Formula; Symmetry; Theory; Remark; Result; experiment
Ir2PdLi3; Cmmm; MS0; -; computed bandgap energy 0.00 eV; -
Nb-V compound Nb7V; I4/mmm, #139; DFT-PBEsol; without LO-TO splitting; ω_max(Γ) 229 cm-1; -
K2PF5; I4mm, #107; DFT (r2SCAN); without LO-TO splitting; ω_max(Γ) 720 cm-1; -
TaIrGe; F-43m; GW (G0W0@PBEsol); -; computed bandgap energy 1.27 eV; band gap = 1.64 eV (cubic half-Heusler (LiAlSi-type), ceramic, 300 K, UV-vis diffuse reflectance)